## Rb₂ZrSb₂Te₆ (space group No. 12)
r2SCAN+rVV10 results
E_form: -0.7 eV per atom

## Na₇Cu₃HgP₄ (space group No. 1)
r²SCAN results
incompressibility: 31 GPa

## RbKPdTeO₅ (space group No. 59)
r²SCAN results
volume: 15 Å^3/atom

## CsScS₂ (space group No. 15)
r²SCAN results
density: 3.08 g/cm^3
E_hull (compound itself excluded from the hull): 57 meV atom⁻¹
crystal binding energy relative to isolated atoms: 4.57 eV per atom

## D019 WCo₃ (space group No. 194)
r²SCAN results
volume: 12 Å^3/atom
experimental value: volume = 11.69 Å³/atom (diffraction)

## YZrRe₂Os₂ (space group No. 36), (130) surface
r²SCAN results
workfunction: 4.0 eV

## Zr₂TiSi₄SbSe (space group No. 38), (001) surface
r²SCAN results
remark: on the first side of (001), next to Se and Zr
DFT-r2SCAN reaction barrier for H₂ dissociation starting from the free molecule and clean surface: 2.05 eV
r2SCAN transition-state energy for H₂ dissociation: 2.05 eV
final-state energy for H₂ dissociation onto adjacent sites (r2SCAN): 1.77 eV

## Cs₂MgCl₄ (space group No. 139)
r²SCAN results
incompressibility: 21 GPa

## Ba7Nb6O21 (space group R-3m)
r²SCAN results
volume: 14 Å^3/atom

## Ba₂NiGe₂ (space group No. 11)
the RPA on formation and cohesion (on r2SCAN's orbitals) results
compound formation energy from RPA total energies: -0.49 eV per atom
RPA cohesive energy: 3.61 eV per atom

## MgScTi2CN3 (space group R3m)
r²SCAN results
density: 4.42 g/cm^3
E_hull (compound itself excluded from the hull): 111 meV atom⁻¹
crystal binding energy relative to isolated atoms: 6.10 eV per atom
N(EF): 0.11 per eV per atom

## ZnAlReO3N (space group P-4m2), (001) surface
r²SCAN results
remark: may be polar
surface formation energy: 1.8 J m⁻²

## ordered HgAl₂Ge₀.₅Si₀.₅As₄ (space group No. 6)
r2SCAN+rVV10 results
incompressibility: 73 GPa

## CuTcO₄ (space group No. 60)
r2SCAN+U+rVV10 results
shear modulus: 18 GPa
tensile modulus: 50 GPa

## MnFe4Al (space group Pmma)
r²SCAN results
shear modulus: 65 GPa
tensile modulus: 167 GPa

## 2H-YCuO₂ (space group No. 194), (10-10) surface
r²SCAN results
surface formation energy: 0.9 J m⁻²

## sainfeldite (Ca₅(HAsO₄)₂(AsO₄)₂·4H₂O)
r²SCAN results
shear modulus: 29 GPa
tensile modulus: 74 GPa

## CsNi₄As₂ (space group No. 65)
r²SCAN results
volume: 19 Å^3/atom

## KTaWO₆ (space group No. 9)
HSE results
E_form: -2.5 eV per atom

## LiY₂AgTe₄ (space group No. 4)
HSE results
calculated lowest direct bandgap: 1.48 eV

## Na₂Li₈Cu₁₉ (space group No. 164)
r2SCAN+rVV10 results
E_form: 0.0 eV per atom

## ZrCuGe (space group No. 139)
r²SCAN results
incompressibility: 141 GPa

## AgRh3V2O10 (space group R-3m)
r2SCAN+rVV10 results
incompressibility: 100 GPa

## NiTe₃ (space group No. 58), (102) surface, non-spin-polarized
r2SCAN+rVV10 results
workfunction: 4.9 eV

## LiSb(PO₄)₂ (space group No. 12)
r²SCAN results
E_hull (compound itself excluded from the hull): 26 meV atom⁻¹

## Ge₃F₈ (space group No. 14)
evGW0 from r2SCAN results
evGW0 direct band gap: 8.18 eV

## B19 MoIr (space group Pmma)
r²SCAN results
density: 16.24 g/cm^3
E_hull (compound itself excluded from the hull): -70 meV atom⁻¹
crystal binding energy relative to isolated atoms: 6.70 eV per atom
N(EF): 0.65 per eV per atom

## EuHg₂₃Cd₈S₃₂ (space group No. 111)
HSE results
calculated energy gap: 0.1 eV

## antifluorite Be₂C
r2SCAN+rVV10 results
density: 2.46 g/cm^3
E_hull (compound itself excluded from the hull): -282 meV atom⁻¹
crystal binding energy relative to isolated atoms: 5.45 eV per atom
experimental value: density = 2.43 g/cm³ (antifluorite), cohesive energy = 5.12 eV per atom (cubic, atomization energy from thermochemical data at 298 K)

## ThSi (space group No. 63), (021) surface
r2SCAN+rVV10 results
surface formation energy: 1.3 J m⁻²

## Ca₂Al₆O₁₁ (space group No. 136)
DD-r2SCANH results
calculated energy gap: 8.3 eV

## Ti₂Pd₅ (space group No. 15), (100) surface
r²SCAN results
surface formation energy: 1.7 J m⁻²